{"formula": "K2PtI6", "sg": "Fm-3m", "xc": "hybrid DFT (HSE06)", "theoretical band gap [eV]": 0.96, "expt.": "K2PtI6 (P4/mnc): band gap 1.36 eV (powder)"}
{"formula": "CoNbTe2", "sg": "Cmce", "xc": "r²SCAN+rVV10", "net magnetic moment [μB/atom]": 0.00}